With PET-OMat-S+D3(BJ) (machine-learned potential), we obtain for CaF$_{2}$ [Fm$\bar{3}$m] a V/N of 14 Å³ per atom. In experiments on CaF2 (Fm-3m), the volume is 13.59 Å³/atom (diffraction). With SevenNet-0 (machine-learned potential), we obtain for CuZnO$_{2}$ [P3m1] a V/N of 12 Å³ per atom. With PET-OMAD-S+D3(BJ) (machine-learned potential), we obtain for ordered Ga$_{0.4}$Al$_{0.6}$Sb [Imm2] (under biaxial strain of -1.5% in the (100) plane) a V/N of 27 Å³ per atom. With PET-OMat-S (machine-learned potential), we obtain for CsCl-type SiRu [Pm-3m] (+1.6% biaxial strain in the (001) plane) a V/N of 13 Å³ per atom. Calculations on Bi$_{3}$SbTe$_{6}$ [R3m] (under biaxial strain of -1.5% in the (0001) plane) with r2SCAN+D3(BJ) yield a V/N of 34 Å³ per atom. With MACE-MPA-0 (machine-learned potential), we obtain for B1 InN (uniaxial strain ε = -0.75% along [001]) a V/N of 13 Å³ per atom. In the lab, unstrained InN (P63mc) shows a volume of 15.39 Å³/atom (diffraction). Calculations on Ba$_{2}$FeMoSe$_{6}$ [I4/m] with PET-OMat-S (machine-learned potential) yield a V/N of 26 Å³ per atom. With CHGNet 0.3.0 (machine-learned potential), we obtain for half-Heusler ScPtSb [F$\bar{4}$3m] a V/N of 22 Å³ per atom. Calculations on ordered Ga$_{0.5}$Al$_{0.5}$As [F$\bar{4}$3m] with PBE yield a V/N of 24 Å³ per atom. With PBE, we obtain for FeCo$_{2}$Ni [P$\bar{6}$m2] a V/N of 11 Å³ per atom. Calculations on γ-TiH [P4$_{2}$/mmc] (under biaxial strain of -1.2% in the (001) plane) with WC yield a V/N of 10 Å³ per atom. With r2SCAN+rVV10, we obtain for AlB$_{2}$N$_{3}$ [R32] a V/N of 10 Å³ per atom. Calculations on Pb$_{2}$MgS$_{2}$Se [P3m1] with PET-OMAD-S (machine-learned potential) yield a V/N of 24 Å³ per atom. With LDA, we obtain for antiperovskite MnFe$_{3}$N a V/N of 10 Å³ per atom. Calculations on TiS$_{2}$ [P$\bar{3}$m1] (under biaxial strain of -1.5% in the (0001) plane) with r2SCAN+rVV10 yield a V/N of 19 Å³ per atom. In experiments on unstrained TiS2 (P-3m1), the volume is 19.14 Å³/atom (diffraction). With PET-OMat-S (machine-learned potential), we obtain for BAlNSb [R3m] (4 GPa) a V/N of 13 Å³ per atom. With PBE, we obtain for Cs$_{3}$InI$_{3}$Br$_{3}$ [R3m] (1 GPa) a V/N of 48 Å³ per atom. Calculations on Mo$_{5}$RuAl$_{2}$ [P$\bar{4}$m2] with SevenNet-0 (machine-learned potential) yield a V/N of 15 Å³ per atom. With r²SCAN, we obtain for Y$_{2}$O$_{3}$ [P$\bar{4}$2$_{1}$c] a V/N of 18 Å³ per atom. Experiment gives Y2O3 (Ia-3) a volume of 14.90 Å³/atom (295 K, diffraction). With PET-MAD-S 1.6 (machine-learned potential), we obtain for ScGaAl2N4 [Pm] a V/N of 12 Å³ per atom. Calculations on CuAu-ordered In$_{0.5}$Ga$_{0.5}$Sb with PBE yield a V/N of 33 Å³ per atom. Calculations on Hf4Co7Ge6 [Im-3m] (at 5 GPa) with PET-OMAD-S (machine-learned potential) yield a V/N of 13 Å³ per atom. With SCAN, we obtain for Li2ZrF6 [P-31m] a V/N of 11 Å³ per atom. Measurements on Li2ZrF6 (P-31m) find a volume of 11.09 Å³/atom (diffraction). Calculations on Si$_{2}$CGe [Cm] (under biaxial strain of -0.5% in the (001) plane) with GFN1-xTB (tight binding) yield a V/N of 19 Å³ per atom.